{"formula": "Sr2TiRuO6", "sg": "I4/m", "case": "+1.2% biaxial strain in the (001) plane", "xc": "DFT-PBE", "a-axis length [Å]": 5.627, "length of lattice vector c [Å]": 7.843, "volumetric mass density [g/cm3]": 5.619, "mean nearest-neighbour distance [Å]": 2.115, "minimum first-shell distance around O [Å]": 1.945, "d_max from O to its first coordination shell [Å]": 2.003}
{"formula": "Pb2O3", "sg": "Cmcm", "case": "-1% uniaxial strain along [100]", "xc": "DFT-PBEsol", "a-axis length [Å]": 3.318, "b-axis length [Å]": 11.11, "length of lattice vector c [Å]": 8.172, "volumetric mass density [g/cm3]": 10.19, "mean nearest-neighbour distance [Å]": 2.242, "minimum first-shell distance around Pb [Å]": 2.206, "experiment": "unstrained Pb2O3 (P21/c): density = 10.05 g/cm³ (298 K)"}
{"formula": "WTaN2", "sg": "Pmm2", "case": "+1% equibiaxial strain in (010)", "xc": "DFT-PBEsol", "a-axis length [Å]": 2.891, "b-axis length [Å]": 2.872, "length of lattice vector c [Å]": 5.047, "volumetric mass density [g/cm3]": 15.57, "mean nearest-neighbour distance [Å]": 2.204, "minimum first-shell distance around W [Å]": 2.198}
{"formula": "NbTiCaBaO6", "sg": "P4mm", "case": "external pressure of 5 GPa", "xc": "DFT-PBE", "a-axis length [Å]": 3.986, "length of lattice vector c [Å]": 7.964, "volumetric mass density [g/cm3]": 5.436, "mean nearest-neighbour distance [Å]": 2.118, "minimum first-shell distance around Ba [Å]": 2.819, "d_max from Ba to its first coordination shell [Å]": 2.899}
{"formula": "Sn2NiCuAg4", "sg": "Pm", "xc": "DFT-PBE", "a-axis length [Å]": 5.247, "b-axis length [Å]": 4.609, "length of lattice vector c [Å]": 5.828, "volumetric mass density [g/cm3]": 9.334, "mean nearest-neighbour distance [Å]": 2.754, "angle β between the conventional lattice vectors a and c [deg]": 92.87}
{"formula": "Mg3Cd3Zn2O8", "sg": "Pmm2", "xc": "DFT-PBE", "a-axis length [Å]": 3.146, "b-axis length [Å]": 8.994, "length of lattice vector c [Å]": 6.418, "volumetric mass density [g/cm3]": 6.117, "mean nearest-neighbour distance [Å]": 2.150}
{"formula": "montroydite (HgO)", "sg": "Pnma", "xc": "PBE+D3(BJ)", "a-axis length [Å]": 6.715, "b-axis length [Å]": 5.560, "length of lattice vector c [Å]": 3.606, "volumetric mass density [g/cm3]": 10.69, "mean nearest-neighbour distance [Å]": 2.064, "experiment": "a = 6.612, b = 5.52, c = 3.521 Å (on the paper's own axes), density = 11.1 g/cm³ (red, orthorhombic, 298 K)"}
{"formula": "HfGe2TiO8", "sg": "C2/m", "xc": "DFT (r2SCAN)", "a-axis length [Å]": 9.152, "b-axis length [Å]": 5.948, "length of lattice vector c [Å]": 4.587, "volumetric mass density [g/cm3]": 6.646, "mean nearest-neighbour distance [Å]": 1.922, "angle β between the conventional lattice vectors a and c [deg]": 90.94}
{"formula": "Mn2Co3Li7O12", "sg": "C2/m", "xc": "PBE+U", "a-axis length [Å]": 4.941, "b-axis length [Å]": 8.559, "length of lattice vector c [Å]": 9.624, "angle β between the conventional lattice vectors a and c [deg]": 99.90}
{"formula": "BiCuS2", "sg": "Pnma", "case": "+2.4% equibiaxial strain in (001)", "xc": "DFT-PBE", "a-axis length [Å]": 6.435, "b-axis length [Å]": 4.043, "length of lattice vector c [Å]": 14.10, "volumetric mass density [g/cm3]": 6.096, "mean nearest-neighbour distance [Å]": 2.403, "minimum first-shell distance around S [Å]": 2.308, "experiment": "BiCuS2 (Pnma): a = 6.134, b = 3.911, c = 14.548 Å (diffraction, on the paper's own axes); unstrained BiCuS2 (emplectite, Pnma): density = 6.38 g/cm³"}
{"formula": "Cu2SnS3", "sg": "Cc", "case": "+2.4% biaxial strain in the (001) plane", "xc": "DFT (r2SCAN)", "a-axis length [Å]": 6.800, "b-axis length [Å]": 11.78, "length of lattice vector c [Å]": 6.584, "volumetric mass density [g/cm3]": 4.598, "mean nearest-neighbour distance [Å]": 2.337, "minimum first-shell distance around Cu [Å]": 2.304, "experiment": "Cu2SnS3 (Cc): a = 6.65, b = 11.53, c = 6.66 Å (powder, on the paper's own axes); unstrained Cu2SnS3 (monoclinic, Cc): density = 4.708 g/cm³ (X-ray density)"}
{"formula": "Pb8HgAu", "sg": "C222", "xc": "DFT-PBE", "a-axis length [Å]": 7.246, "b-axis length [Å]": 12.33, "length of lattice vector c [Å]": 6.965, "volumetric mass density [g/cm3]": 10.97, "mean nearest-neighbour distance [Å]": 3.018, "minimum first-shell distance around Hg [Å]": 3.109}
{"formula": "Mo3ReS6Se2", "sg": "Cm", "xc": "r²SCAN+D3(BJ)", "a-axis length [Å]": 25.67, "b-axis length [Å]": 3.193, "length of lattice vector c [Å]": 5.537, "volumetric mass density [g/cm3]": 6.175, "mean nearest-neighbour distance [Å]": 2.409, "angle β between the conventional lattice vectors a and c [deg]": 102.4}
{"formula": "Ag2Sr", "sg": "Imma", "case": "+1% equibiaxial strain in (001)", "xc": "DFT-PBE", "a-axis length [Å]": 4.897, "b-axis length [Å]": 7.848, "length of lattice vector c [Å]": 8.313, "volumetric mass density [g/cm3]": 6.307, "mean nearest-neighbour distance [Å]": 3.013, "minimum first-shell distance around Sr [Å]": 3.364, "experiment": "Ag2Sr (Imma): a = 4.817, b = 7.71, c = 8.263 Å (diffraction, on the paper's own axes)"}
{"formula": "CuSr2O2Br2", "sg": "I4/mmm", "case": "[001] axis strained uniaxially by +2.25%", "xc": "r²SCAN+D3(BJ)", "a-axis length [Å]": 3.962, "length of lattice vector c [Å]": 17.64, "volumetric mass density [g/cm3]": 5.162, "mean nearest-neighbour distance [Å]": 2.479, "minimum first-shell distance around Br [Å]": 3.105, "d_max from Br to its first coordination shell [Å]": 3.142, "experiment": "unstrained CuSr2O2Br2 (I4/mmm): a = 3.991, c = 17.136 Å (diffraction)"}
{"formula": "alpha-plumbous oxide", "case": "-1% equibiaxial strain in (001)", "xc": "PBE+D3(BJ)", "a-axis length [Å]": 3.991, "length of lattice vector c [Å]": 5.047, "volumetric mass density [g/cm3]": 9.223, "mean nearest-neighbour distance [Å]": 2.329, "minimum first-shell distance around Pb [Å]": 2.329, "d_max from Pb to its first coordination shell [Å]": 2.329, "experiment": "unstrained PbO (litharge, tetragonal, P4/nmm): density = 9.14 g/cm³ (specific gravity); unstrained PbO (tetragonal, P4/nmm): a = 3.976, c = 5.023 Å"}
{"formula": "Al2GaIn3Sb6", "sg": "P3m1", "case": "-1.5% equibiaxial strain in (11-20)", "xc": "DFT-PBEsol", "a-axis length [Å]": 4.431, "length of lattice vector c [Å]": 21.56, "volumetric mass density [g/cm3]": 5.357, "mean nearest-neighbour distance [Å]": 2.682, "minimum first-shell distance around Al [Å]": 2.632, "d_max from Al to its first coordination shell [Å]": 2.702}
{"formula": "W2TeO9", "sg": "P4/mmm", "case": "+2% biaxial strain in the (001) plane", "xc": "DFT (r2SCAN)", "a-axis length [Å]": 3.867, "length of lattice vector c [Å]": 11.33, "volumetric mass density [g/cm3]": 6.265, "mean nearest-neighbour distance [Å]": 1.909, "minimum first-shell distance around Te [Å]": 1.878, "d_max from Te to its first coordination shell [Å]": 1.934}
{"formula": "W2GaCuO8", "sg": "P2", "xc": "DFT-PBEsol", "a-axis length [Å]": 4.601, "b-axis length [Å]": 5.636, "length of lattice vector c [Å]": 4.932, "volumetric mass density [g/cm3]": 8.167, "mean nearest-neighbour distance [Å]": 1.889, "angle β between the conventional lattice vectors a and c [deg]": 90.69}
{"formula": "HgGeSe2", "case": "isolated sheet", "xc": "DFT-PBEsol", "a-axis length [Å]": 4.109, "mean nearest-neighbour distance [Å]": 2.595, "z_max − z_min of the atomic positions [Å]": 4.738}
{"formula": "Nb2Ta4N3", "sg": "C2/m", "xc": "DFT-PBEsol", "a-axis length [Å]": 5.250, "b-axis length [Å]": 9.132, "length of lattice vector c [Å]": 4.924, "volumetric mass density [g/cm3]": 13.39, "mean nearest-neighbour distance [Å]": 2.137, "angle β between the conventional lattice vectors a and c [deg]": 90.08}
{"formula": "AlInSc2O6", "sg": "R3", "xc": "DFT-PBE", "a-axis length [Å]": 5.278, "length of lattice vector c [Å]": 14.15, "volumetric mass density [g/cm3]": 4.780, "mean nearest-neighbour distance [Å]": 1.997}
{"formula": "Ge2Sc2S2Te3", "sg": "Cm", "case": "external pressure of 6 GPa", "xc": "DFT (r2SCAN)", "a-axis length [Å]": 12.36, "b-axis length [Å]": 5.543, "length of lattice vector c [Å]": 8.711, "volumetric mass density [g/cm3]": 5.331, "mean nearest-neighbour distance [Å]": 2.620, "minimum first-shell distance around Sc [Å]": 2.540}
{"formula": "WVZrC2", "sg": "R3m", "xc": "DFT-PBEsol", "a-axis length [Å]": 3.092, "length of lattice vector c [Å]": 21.73, "volumetric mass density [g/cm3]": 9.690, "mean nearest-neighbour distance [Å]": 2.124, "minimum first-shell distance around Zr [Å]": 2.224, "d_max from Zr to its first coordination shell [Å]": 2.224}
{"formula": "AlIn6PAs6", "sg": "Cm", "xc": "DFT (r2SCAN)", "a-axis length [Å]": 14.10, "b-axis length [Å]": 4.248, "length of lattice vector c [Å]": 12.76, "volumetric mass density [g/cm3]": 5.225, "mean nearest-neighbour distance [Å]": 2.574, "angle β between the conventional lattice vectors a and c [deg]": 95.70}
{"formula": "Mn2AsP2", "sg": "P63/mmc", "case": "+1.5% equibiaxial strain in (11-20)", "xc": "rev-vdW-DF2", "a-axis length [Å]": 3.002, "length of lattice vector c [Å]": 17.09, "volumetric mass density [g/cm3]": 6.228, "mean nearest-neighbour distance [Å]": 2.302, "minimum first-shell distance around As [Å]": 2.473, "d_max from As to its first coordination shell [Å]": 2.491}
{"formula": "WCrN2", "sg": "P-62m", "xc": "DFT-PBEsol", "a-axis length [Å]": 4.834, "length of lattice vector c [Å]": 5.429, "volumetric mass density [g/cm3]": 11.96, "mean nearest-neighbour distance [Å]": 2.103}
{"formula": "Li4SiGeO6", "sg": "Cm", "case": "+2.4% uniaxial strain along [001]", "xc": "DFT-PBEsol", "a-axis length [Å]": 5.391, "b-axis length [Å]": 9.451, "length of lattice vector c [Å]": 4.873, "volumetric mass density [g/cm3]": 3.003, "mean nearest-neighbour distance [Å]": 1.758, "minimum first-shell distance around Si [Å]": 1.610}
{"formula": "NbTa2HfC4", "sg": "Cm", "case": "-0.75% equibiaxial strain in (001)", "xc": "DFT (r2SCAN)", "a-axis length [Å]": 10.50, "b-axis length [Å]": 3.162, "length of lattice vector c [Å]": 5.542, "volumetric mass density [g/cm3]": 12.49, "mean nearest-neighbour distance [Å]": 2.231, "minimum first-shell distance around C [Å]": 2.217}
{"formula": "Mg7Ta", "sg": "Fm-3m", "xc": "DFT-PBE", "a-axis length [Å]": 8.769, "volumetric mass density [g/cm3]": 3.458, "mean nearest-neighbour distance [Å]": 3.100, "minimum first-shell distance around Mg [Å]": 3.100, "d_max from Mg to its first coordination shell [Å]": 3.100}
{"formula": "CsCuBr3 (cesium tribromocuprate(II))", "sg": "C2221", "case": "-0.5% equibiaxial strain in (010)", "xc": "DFT (r2SCAN)", "a-axis length [Å]": 7.660, "b-axis length [Å]": 12.87, "length of lattice vector c [Å]": 12.65, "volumetric mass density [g/cm3]": 4.647, "mean nearest-neighbour distance [Å]": 2.666, "minimum first-shell distance around Cu [Å]": 2.371, "experiment": "CsCuBr3 (C2221): a = 7.666, b = 12.776, c = 12.653 Å (diffraction, on the paper's own axes)"}
{"formula": "Mo2W2SeTe7", "sg": "Pm", "case": "+2% equibiaxial strain in (001)", "xc": "PBE+D3(BJ)", "a-axis length [Å]": 6.400, "b-axis length [Å]": 3.516, "length of lattice vector c [Å]": 13.12, "volumetric mass density [g/cm3]": 8.659, "mean nearest-neighbour distance [Å]": 2.697, "minimum first-shell distance around Mo [Å]": 2.542}